Simulation summary

DFT-HSE06 gives hexagonal O9Rb2Si3Th (#176) a computed direct gap Eg^dir of 6.34 eV, a computed fundamental gap including spin–orbit effects of 6.20 eV and a computed smallest direct gap including spin–orbit coupling (SOC) of 6.23 eV.
DFT-HSE06 gives InTe (C2/m) a computed direct gap Eg^dir of 0.90 eV, a computed fundamental gap including spin–orbit effects of 0.60 eV and a computed smallest direct gap including spin–orbit coupling (SOC) of 0.89 eV. In the lab, InTe (I4/mcm) shows a band gap of 0.22 eV (polycrystal, optical absorption). In the lab, InTe (tetragonal TlSe-type, I4/mcm) shows a band gap of 0.4 eV (77 K, scanning tunnelling spectroscopy).
r2SCAN+rVV10 gives phosphammite (H9N2O4P) a computed direct gap Eg^dir of 5.53 eV.
DFT-r2SCAN gives cubic GdLiPtSn (#216) a computed direct gap Eg^dir of 1.25 eV and a computed fundamental gap including spin–orbit effects of 0.84 eV.
DFT-HSE06 predicts that trigonal GeInO3 (#162) has a computed direct gap Eg^dir of 3.03 eV and a computed fundamental gap including spin–orbit effects of 2.74 eV.
DFT-HSE06 predicts that ullmannite-type IrSbSe (P213) has a computed direct gap Eg^dir of 2.06 eV, a computed fundamental gap including spin–orbit effects of 1.82 eV and a computed smallest direct gap including spin–orbit coupling (SOC) of 1.96 eV.
DFT-HSE06 predicts that monoclinic Br6CeSc2 (#12) has a computed direct gap Eg^dir of 0.59 eV.
DFT-HSE06 predicts that monoclinic Ba3Ga2N4 (#15) has a computed direct gap Eg^dir of 2.46 eV and a computed fundamental gap including spin–orbit effects of 2.46 eV.